Computed values

r2SCAN gives Sb_Si (site 2 of 3) in orthorhombic Ir3RuY2Si4 (#21) (on 1 of 12 sublattice sites) an electronic density of states near the Fermi level (within about 0.4 eV) of 0.431 states/eV per atom.
optB88-vdW gives Sc3HfSn2C2 (P3m1) an electronic density of states near the Fermi level (within about 0.2 eV) of 0.349 states/eV per atom.
r2SCAN+SOC predicts that HfZrTi4N6 (P3m1) has an electronic density of states near the Fermi level (within about 0.4 eV) of 0.393 states/eV per atom.
r2SCAN predicts that Si_P in rhombohedral Sn3PO4F3 (#146) (on 1 of 4 sublattice sites) has a calculated width of the largest electronic gap close to E_F of 4.106 eV and a calculated energy separation between the highest filled and lowest empty states of 0.000 eV. In the lab, Sn3PO4F3 (R3) shows an optical gap of 4.31 eV (at room temperature, by diffuse reflectance, on a powder).
r2SCAN gives monoclinic Mo2W2V7 (#12) a cell volume per atom of 14 Å^3/atom.
r2SCAN gives Ge substituting for P in Fe2P2O7 (C2/m) (1 in 6) an average bond length at the dopant site (4 nearest neighbors) of 1.743 Å.
PET-MAD-S 1.6 (machine-learned potential) predicts that the orthorhombic Cu5Ge(100) surface (#65) (3.6 Å thick layer) has a surface formation energy of 1.5 J/m^2.
LDA predicts that the cubic GaFe2Ti(110) surface (#225) (8.1 Å thick layer) has a magnetic moment per atom of 0.3 Bohr magnetons per atom.
r2SCAN predicts that monoclinic RuBa2O2Se2 (#12) has a lattice parameter a of 12.36 Å, a cell length b of 4.033 Å, a c-axis length of 7.230 Å, a density of 6.038 g cm⁻³, an average nearest-neighbor distance of 2.309 Å and a lattice parameter β (conventional cell) of 120.3 °.
HSE06 gives the hexagonal Al6FeGe2(10-10) surface (#189) (5.8 Å thick layer) an electronic density of states near the Fermi level (within about 0.2 eV) of 0.241 states/eV per atom.
PBEsol predicts that a film, in (001) orientation, of CuBa2P2O8 (thickness ≈ 13 Å, Se substituted for the outermost O) has a magnetic moment per atom of 0.1 Bohr magnetons per atom.
r2SCAN predicts that the AlB2-type UB2(11-20) surface (10.7 Å thick layer) has a surface formation energy of 3.1 J/m^2.
HSE06 predicts that the (100) surface of Ca6Zn5Sn (Immm) (7.7 Å film) has an electron work function of 3.2 eV.
PBEsol gives Hg_Sb in orthorhombic CuSbSnS4 (#74) (on 1 of 4 sublattice sites) an electronic density of states near the Fermi level (within about 0.4 eV) of 0.265 states/eV per atom.
r2SCAN+rVV10 predicts that 1T-PtS2 has a lattice parameter a of 3.551 Å. In the lab, it shows a = 3.543, c = 5.039 Å (Cd(OH)2 type, 293 K, X-ray powder diffraction).
r2SCAN gives a neutral C interstitial in Ni3Fe (Cm) (32-atom cell) an electronic density of states near the Fermi level (within about 0.4 eV) of 0.848 states/eV per atom, a spin polarisation of the electronic states near the Fermi level of -62.88 %, a net μ_spin per cell of 38.75 μ_B and a largest atomic spin magnetic moment of 3.082 μ_B.
PBEsol+D3 gives the orthorhombic SnRbCl3(010) surface (#38) (19.0 Å thick layer) (remark: doubtful: the cells may differ in a second way, such as a distortion that only some of them made, so their differences needn't come from the stated change) a conduction band minimum below the vacuum level of 3.2 eV.
PBEsol gives the tetragonal GaNiFe2(100) surface (#139) (5.2 Å thick layer) an average nearest-neighbor distance of 2.433 Å, a film thickness (nucleus to nucleus) of 3.558 Å and a shortest interatomic distance d_min of 2.402 Å.
PBEsol predicts that Hf_Nb (next to 1 C and 4 N) in trigonal NbAlCN (#156) (on 1 of 12 sublattice sites) has an electronic density of states near the Fermi level (within about 0.4 eV) of 0.184 states/eV per atom.
r2SCAN+SOC predicts that tetragonal HfSc2Ge2 (#127) (remark: doubtful: it includes the strain energy of another functional's geometry) has a formation energy per atom of -0.8 eV atom⁻¹.
r2SCAN gives Cu_Ti⁰ (site 2 of 3) in tetragonal Al4CuTi5 (#123) (supercell size: 40 atoms) an electronic density of states near the Fermi level (within about 0.4 eV) of 0.799 states/eV per atom.
TASK gives the orthorhombic ZrSSe(010) surface (#62) (3.8 Å thick layer) a conduction band minimum below the vacuum level of 4.1 eV.
r2SCAN predicts that the triclinic LiC2HO2(010) surface (#2) (14.1 Å thick layer) has a film thickness (nucleus to nucleus) of 12.46 Å and a shortest interatomic distance d_min of 1.084 Å.
HSE06 gives Ga_Al (next to 6 Al and 6 Ta) in trigonal Al2Ta5TiC4 (#156) (on 1 of 8 sublattice sites) a substitution energy E_sub of 0.1 eV.